Calculated properties

| formula | symmetry | system | functional | result | experimental value |
|---|---|---|---|---|---|
| trigonal HfWC | P3m1 | - | PBEsol | c13 141.5 GPa; c33 470.3 GPa; c44 103.5 GPa; Drude plasma energy ħω_p averaged over directions 1.609 eV; ab-plane unscreened plasma frequency 1.570 eV; Drude ħω_p (c-axis component) 1.685 eV | - |
| rhombohedral RbICl₂ | R-3m | - | PBEsol | c13 7.89 GPa; c33 15.39 GPa; c44 7.03 GPa; ν (Hill average) 0.315; polycrystalline longitudinal elastic wave velocity v_l 2.245 km/s; transverse acoustic velocity v_T in polycrystalline form 1.167 km/s | - |
| tetragonal TaIr₂Al | P4/mmm | - | PBEsol | c13 192.3 GPa; c33 423.7 GPa; c44 163.8 GPa; Drude plasma energy ħω_p averaged over directions 6.762 eV; ab-plane unscreened plasma frequency 6.662 eV; Drude ħω_p (c-axis component) 6.956 eV | - |
| tetragonal Ti₂RuAl | P4/mmm | - | r²SCAN | c13 139.8 GPa; c33 193.3 GPa; c44 84.34 GPa; ν (Hill average) 0.331; polycrystalline longitudinal elastic wave velocity v_l 6.325 km/s; transverse acoustic velocity v_T in polycrystalline form 3.176 km/s | - |
| In2PAs | R-3m | - | r2SCAN+D4 | c13 61.86 GPa; c33 117.2 GPa; c44 45.52 GPa; ν (Hill average) 0.306; polycrystalline longitudinal elastic wave velocity v_l 4.465 km/s; transverse acoustic velocity v_T in polycrystalline form 2.361 km/s | - |
| TiAlCu2 | P4mm | - | PBEsol | c13 134.0 GPa; c33 143.9 GPa; c44 107.0 GPa; Drude plasma energy ħω_p averaged over directions 4.700 eV; ab-plane unscreened plasma frequency 4.445 eV; Drude ħω_p (c-axis component) 5.171 eV | - |
| ZnSiN2 | R-3m | - | PBEsol | c13 103.4 GPa; c33 502.9 GPa; c44 65.16 GPa; ν (Hill average) 0.285; polycrystalline longitudinal elastic wave velocity v_l 8.448 km/s; transverse acoustic velocity v_T in polycrystalline form 4.632 km/s | - |
| L10 TiAl | - | - | PBEsol | c13 91.45 GPa; c33 175.0 GPa; c44 120.0 GPa; ν (Hill average) 0.254; polycrystalline longitudinal elastic wave velocity v_l 7.384 km/s; transverse acoustic velocity v_T in polycrystalline form 4.241 km/s | TiAl (γ, P4/mmm): Poisson's ratio = 0.238 |
| tetragonal ordered Sc₀.₅In₀.₅N | I-42d | - | PBEsol | c13 126.3 GPa; c33 176.1 GPa; c44 68.11 GPa; ν (Hill average) 0.359; polycrystalline longitudinal elastic wave velocity v_l 6.163 km/s; transverse acoustic velocity v_T in polycrystalline form 2.889 km/s | - |
| trigonal AlWCN | P3m1 | - | PBEsol | c13 130.1 GPa; c33 441.7 GPa; c44 31.99 GPa; Drude plasma energy ħω_p averaged over directions 3.055 eV; ab-plane unscreened plasma frequency 3.054 eV; Drude ħω_p (c-axis component) 3.057 eV | - |
| tetragonal GaYN₂ | P-4m2 | - | PBE | c13 114.0 GPa; c33 166.1 GPa; c44 32.70 GPa; ν (Hill average) 0.378; polycrystalline longitudinal elastic wave velocity v_l 5.904 km/s; transverse acoustic velocity v_T in polycrystalline form 2.616 km/s | - |
| TaPt2Al | P4/mmm | - | PBEsol | c13 220.5 GPa; c33 273.7 GPa; c44 131.5 GPa; Drude plasma energy ħω_p averaged over directions 5.828 eV; ab-plane unscreened plasma frequency 5.983 eV; Drude ħω_p (c-axis component) 5.505 eV | - |
| hexagonal AlI | P6₃/mmc | - | PBEsol | c13 16.77 GPa; c33 51.91 GPa; c44 15.74 GPa; ν (Hill average) 0.231; polycrystalline longitudinal elastic wave velocity v_l 2.346 km/s; transverse acoustic velocity v_T in polycrystalline form 1.388 km/s | - |
| trigonal PtCu₂Al | P-3m1 | - | PBEsol | c13 111.3 GPa; c33 308.4 GPa; c44 61.45 GPa; Drude plasma energy ħω_p averaged over directions 6.473 eV; ab-plane unscreened plasma frequency 7.294 eV; Drude ħω_p (c-axis component) 4.394 eV | - |
| rutile-type SiO₂ | - | at p = 2 GPa | PBEsol | c13 191.6 GPa; c33 726.5 GPa; c44 243.5 GPa; ν (Hill average) 0.215; polycrystalline longitudinal elastic wave velocity v_l 11.73 km/s; transverse acoustic velocity v_T in polycrystalline form 7.068 km/s | SiO2 (stishovite (rutile structure), P42/mnm) at ambient pressure: C13 = 203 GPa (298 K), C33 = 776 GPa (298 K), C44 = 252 GPa (298 K); SiO2 (stishovite, P42/mnm) at ambient pressure: Poisson's ratio = 0.217, longitudinal speed of sound = 11.9 km/s, transverse speed of sound = 7.16 km/s (300 K) |
| CuAu-ordered In₀.₅Ga₀.₅P | - | - | PBEsol | c13 56.51 GPa; c33 113.0 GPa; c44 51.80 GPa; ν (Hill average) 0.272; hardness (Vickers, empirical estimate) 6.046 GPa; polycrystalline longitudinal elastic wave velocity v_l 5.322 km/s | - |
| α-Ti | P6₃/mmc | - | PBEsol | c13 82.25 GPa; c33 197.9 GPa; c44 41.41 GPa; ν (Hill average) 0.332; polycrystalline longitudinal elastic wave velocity v_l 6.117 km/s; transverse acoustic velocity v_T in polycrystalline form 3.068 km/s | C13 = 69 GPa (hcp alpha, single crystal, ultrasonic), C33 = 189.4 GPa (hcp, single crystal, 73 K), C44 = 46.7 GPa (hexagonal, single crystal, 293 K), Poisson's ratio = 0.32 (α hcp), longitudinal speed of sound = 6070 m/s, or 6.07 km/s (298 K), transverse speed of sound = 3.11 km/s (polycrystal, 293 K) |
| tetragonal LaC₂ | - | - | PBEsol | c13 24.91 GPa; c33 378.1 GPa; c44 10.70 GPa; ν (Hill average) 0.342 | - |
| Ru3Cu | P-6m2 | - | PBEsol | c13 158.8 GPa; c33 467.4 GPa; c44 97.83 GPa; Drude plasma energy ħω_p averaged over directions 6.653 eV; ab-plane unscreened plasma frequency 7.260 eV; Drude ħω_p (c-axis component) 5.232 eV | - |
| trigonal TiWN | P3m1 | - | r²SCAN | c13 197.4 GPa; c33 463.5 GPa; c44 124.1 GPa; Drude plasma energy ħω_p averaged over directions 5.541 eV; ab-plane unscreened plasma frequency 5.380 eV; Drude ħω_p (c-axis component) 5.850 eV | - |
| rhombohedral perovskite LaAlO₃ | - | at p = 6 GPa | PBEsol | c13 117.8 GPa; c33 450.5 GPa | LaAlO3 (R-3c) at ambient pressure: C13 = 93 GPa (Brillouin scattering and ultrasound), C33 = 411 GPa (Brillouin scattering and ultrasound) |
| hcp Sc | P63/mmc | - | PBEsol | c13 30.17 GPa; c33 106.3 GPa; c44 32.15 GPa; ν (Hill average) 0.252; polycrystalline longitudinal elastic wave velocity v_l 5.718 km/s; transverse acoustic velocity v_T in polycrystalline form 3.292 km/s | C13 = 29.4 GPa (α, close-packed hexagonal, single crystal, 300 K), C33 = 107 GPa (single crystal), C44 = 27.7 GPa (α, hcp, 300 K), Poisson's ratio = 0.279 (polycrystal, 295 K), longitudinal speed of sound = 5.57 km/s (polycrystal, transducer transit time), transverse speed of sound = 3.07 km/s |
| hexagonal Na | P6₃/mmc | - | LDA | c13 4.16 GPa; c33 17.94 GPa; c44 2.58 GPa; ν (Hill average) 0.337; polycrystalline longitudinal elastic wave velocity v_l 3.438 km/s; transverse acoustic velocity v_T in polycrystalline form 1.706 km/s | Na (Im-3m): Poisson's ratio = 0.315, transverse speed of sound = 1620 m/s, or 1.62 km/s (at 12 MHz); Na (bcc, Im-3m): longitudinal speed of sound = 3200 m/s |
| tetragonal Ga₂InN₃ | I-4m2 | - | PBEsol | c13 135.5 GPa; c33 235.0 GPa; c44 113.3 GPa; ν (Hill average) 0.290; hardness (Vickers, empirical estimate) 12.32 GPa; polycrystalline longitudinal elastic wave velocity v_l 6.530 km/s | - |
| rhombohedral SnSiO₃ | R-3 | - | PBEsol | c13 7.70 GPa; c33 23.31 GPa; c44 18.41 GPa; ν (Hill average) 0.183; polycrystalline longitudinal elastic wave velocity v_l 4.608 km/s; transverse acoustic velocity v_T in polycrystalline form 2.871 km/s | - |
| Zn3STe2 | I-4m2 | - | PBEsol+D3 | c13 64.82 GPa; c33 92.17 GPa; c44 31.99 GPa; ν (Hill average) 0.352; polycrystalline longitudinal elastic wave velocity v_l 4.345 km/s; transverse acoustic velocity v_T in polycrystalline form 2.079 km/s | - |
| wurtzite ZnS | - | at p = 10 GPa | PBEsol | c13 88.94 GPa; c33 198.5 GPa; c44 25.13 GPa; ν (Hill average) 0.382; polycrystalline longitudinal elastic wave velocity v_l 5.899 km/s; transverse acoustic velocity v_T in polycrystalline form 2.579 km/s | ZnS (F-43m) at ambient pressure: longitudinal speed of sound = 5.4 km/s (from the elastic moduli and density); ZnS (P63mc) at ambient pressure: C13 = 50.9 GPa, C33 = 138 GPa (single crystal, ultrasonic), C44 = 28.6 GPa, Poisson's ratio = 0.31 (single crystal); ZnS (sphalerite, F-43m) at ambient pressure: transverse speed of sound = 2.56 km/s (mean value for mineral) |
| HfZrN2 | R3m | - | PBEsol | c13 135.4 GPa; c33 323.4 GPa; c44 77.50 GPa; Drude plasma energy ħω_p averaged over directions 5.183 eV; ab-plane unscreened plasma frequency 5.189 eV; Drude ħω_p (c-axis component) 5.172 eV | - |
| AlB2-type YB₂ | - | - | LDA | c13 93.98 GPa; c33 368.8 GPa; c44 180.4 GPa; ν (Hill average) 0.148; polycrystalline longitudinal elastic wave velocity v_l 8.741 km/s; transverse acoustic velocity v_T in polycrystalline form 5.617 km/s | - |
| tetragonal TaTiC₂ | P4/mmm | - | LDA | c13 119.9 GPa; c33 741.5 GPa; c44 204.1 GPa; ν (Hill average) 0.204; polycrystalline longitudinal elastic wave velocity v_l 7.933 km/s; transverse acoustic velocity v_T in polycrystalline form 4.837 km/s | - |
| tetragonal BeCuS₂ | P-4m2 | - | PBEsol | c13 79.59 GPa; c33 155.5 GPa; c44 52.73 GPa; ν (Hill average) 0.332; polycrystalline longitudinal elastic wave velocity v_l 6.210 km/s; transverse acoustic velocity v_T in polycrystalline form 3.117 km/s | - |